cubic Laves phase Cr<sub>2</sub>Nb by DFT-PBE → volume per atom 14.0 Å³/atom [experiment: volume = 14.13 Å³/atom (diffraction)]
Ni<sub>3</sub>LiNa<sub>2</sub>O<sub>6</sub> in P-1 by DFT-PBEsol → lattice parameter a 2.984 Å, unit-cell parameter b 6.061 Å, unit cell dimension c 6.614 Å, mass density 4.819 g/cm³, avg. NN distance r<sub>NN</sub> 1.967 Å, minimum distance from Na to its nearest neighbors 2.242 Å
Ni<sub>3</sub>IrGe<sub>2</sub>Si<sub>2</sub> in Pm by PET-OMat-S (machine-learned potential) → formation energy from the elements -0.42 eV atom⁻¹
Ag5SbS4 in Cmc21, +2% biaxial strain in the (010) plane by DFT-PBEsol (remark: doubtful) → m<sub>h</sub>* (harmonic average over directions) 2.089 m_0
Ag8SeS3 in Pm-3m by DFT-PBE → formation energy from the elements 0.00 eV atom⁻¹
Al<sub>2</sub>InP<sub>3</sub> in Imm2 by GW (G0W0@PBEsol) → calculated minimum vertical band gap 2.315 eV
SnZrSSe<sub>3</sub> in P3m1, +2% biaxial strain in (0001), no Poisson relaxation by PBE+D3(BJ) → E<sub>strained</sub> − E<sub>unstrained</sub> 8.175 meV/atom, mean in-plane stress σ<sub>∥</sub> (positive = tensile) 2.611 GPa
ZnSn<sub>2</sub>CuO<sub>4</sub> in P4mm, pressure: 2 GPa by r2SCAN+D3(BJ) → volume per atom 13.6 Å³/atom